HfTi3Si4 [Pmmm]
functional: MACE-MPA-0 (machine-learned potential)
V/N: 15.2 Å³ per atom

CsBi [P2_1/c]
functional: r2SCAN
effective mass of electrons: 0.55 m_0

NiSi2 [Fm-3m]
functional: PBE
V/N: 13.6 Å³ per atom
experimental value: volume 13.17 Å³/atom (diffraction)

Zn2SSe [P-4m2]
functional: GW (G₀W₀@LDA)
calculated energy gap: 2.26 eV

Ca3Au8 [Im-3m], pressure: 3 GPa
functional: SCAN
electronic density of states near the Fermi level (within about 0.4 eV): 0.385 states/eV per atom

Pb6ZnS7 [R-3m]
functional: PBEsol
D_calc: 7.536 g/cm3
mean nearest-neighbour (NN) spacing: 2.871 Å
a: 4.078 Å
lattice parameter c: 70.37 Å
average S-site bond length (6 nearest neighbors): 2.894 Å

Mg2CdZn5O8 [Cm], +1% biaxial strain in the (001) plane, other dimensions held
functional: r2SCAN
mean nearest-neighbour (NN) spacing: 1.994 Å
shortest O nearest-neighbour distance: 1.945 Å
maximum first-shell O–neighbour separation r_max: 2.215 Å

Cd2Bi [P6/mmm]
functional: PET-OMat-S (machine-learned potential)
remark: without LO-TO splitting
top zone-centre optical mode: 121 cm^-1

TiSiC2 [P6_3mc], pressure: 8 GPa
functional: PBE
calculated Eg^dir: 1.008 eV

MgAl2O4 spinel, under biaxial strain of -0.5% in the (001) plane
functional: HSE06@PBE
calculated energy gap: 7.11 eV

TiC [Fm-3m], using the VC cell parameters
functional: optB86b-vdW
electronic density of states near the Fermi level (within about 0.2 eV): 0.137 states/eV per atom

CdHgSTe [P3m1], -1.5% biaxial strain in the (0001) plane, other dimensions held
functional: SevenNet-l3i5 (machine-learned potential)
remark: without LO-TO splitting
top zone-centre optical mode: 250 cm^-1